Formula	Space group	Case	Method	Theoretical energy gap [eV]	experiment
UB$_2$O$_6$ (uranyl metaborate)	#15	-	GW (G0W0@r²SCAN)	5.47	-
Cu$_2$HgGeTeS$_3$	#8	-	GW (G0W0@HSE06)	1.05	-
CaMn$_5$O$_7$	#11	-	r²SCAN+U	0.79	-
Mg$_x$Sn$_{1-x}$O (x = 0.938)	#225	random solid solution	hybrid DFT (HSE06)	2.62	-
BaV$_2$O$_5$(SeO$_3$)	#62	structure relaxed at the r²SCAN level	G0W0@HSE06	3.84	band gap 2.13 eV (powder, UV-vis diffuse reflectance)
Rb3Cu2PdCl9	P-3m1	-	hybrid DFT (HSE06)	0.13	-
Ba$_2$ZnV$_2$O$_8$	#14	structure relaxed at the r²SCAN level	G0W0@PBE	5.64	-
PbCu2O2	C2/c	on the r2SCAN structure	G0W0@r²SCAN	1.54	band gap 1.7 eV (powder, optical measurement)
BaV2O6·H2O	P212121	on the r2SCAN structure	G0W0@PBE	5.39	-
K$_2$RuOs$_3$O$_{12}$	#5	-	hybrid DFT (HSE06)	0.32	-
CsAg$_5$Te$_3$	#136	at the r2SCAN+rVV10 geometry	G0W0@r²SCAN, plus r²SCAN's shift by spin-orbit coupling	0.47	-
TiMnIrSi	F-43m	-	GW (G0W0@r²SCAN)	0.70	-
RbAg$_2$SbS$_4$	#154	at the r2SCAN+rVV10 geometry	evGW0	2.31	-
RbNaBiF6	P-31c	-	hybrid DFT (HSE06)	1.53	-
Ba$_3$YFe$_2$O$_8$	#164	-	hybrid DFT (HSE06)	0.18	-
RbYbF3	Pm-3m	-	hybrid DFT (HSE06)	1.08	-
CaCuAs	P63/mmc	-	GW (G0W0@HSE06)	0.87	-
Cu$_2$ZnSiSe$_3$S	#8	-	GW (G0W0@r²SCAN)	1.85	-
LaCuOTe (lanthanum copper oxytelluride)	#129	structure relaxed at the r²SCAN level	G0W0@r²SCAN	2.42	band gap 2.4 eV (powder, optical measurement)
Ba₂LaPdO₆	Fm3̄m	-	hybrid DFT (HSE06)	0.47	-
β-silver(I) molybdate	-	-	GW (G0W0@r²SCAN)	3.92	optical gap 3.38 eV (the highest of five samples, the lowest being 3.30 eV, at an unstated temperature, by diffuse reflectance, on a powder)
CuInSeS	Cc	-	GW (G0W0@HSE06)	1.26	CuInSeS (alloy, I-42d): band gap 1.2 eV
Cu$_4$TiS$_4$	#121	-	GW (G0W0@r²SCAN)	2.29	-
CaGaTeO$_6$	#163	-	hybrid DFT (HSE06)	0.44	-
Na$_2$Ti$_3$O$_7$ (disodium trititanate)	#11	structure relaxed at the r²SCAN level	G0W0@PBE	5.05	optical gap 3.7 eV (pristine, undoped, UV-vis diffuse reflectance)
CoAuZn₆	P1̄	-	DFT (r2SCAN)	0.00	-
La$_6$IrBr$_{10}$	#2	-	hybrid DFT (HSE06)	0.57	-
Cs3BiF7	Cm	-	hybrid DFT (HSE06)	1.38	-
EuCu(CO$_3$)$_2$	#15	-	hybrid DFT (HSE06)	0.22	-
V3O7	P21	-	hybrid DFT (HSE06)	1.72	-
La2PdO5	I4/m	-	hybrid DFT (HSE06)	0.42	-
K$_2$LiZnF$_6$	#225	-	hybrid DFT (HSE06)	0.72	-